[optB86b-vdW] cubic Laves phase Zn2Zr: longitudinal sound speed = 5.11 km s⁻¹, transverse elastic wave velocity = 2.87 km s⁻¹, ΘD = 374 K [lab value: Debye temperature = 327 K (cubic Laves, MgCu2 type, calorimetric, low-temperature heat capacity)]
[revTPSS] rhombohedral bismuth triiodide (space group R-3) (remark: it relaxed far from the starting structure): mean atomic volume = 57 Å³/atom [lab value: volume = 42.23 Å³/atom (diffraction)]
[r2SCAN0] ilmenite NiTiO3 (space group R-3), on the r2SCAN+U structure: theoretical bandgap = 5.5 eV
[r2SCAN+D3] C14 TiCr2 (space group P63/mmc): ΔHf = 0.1 eV/atom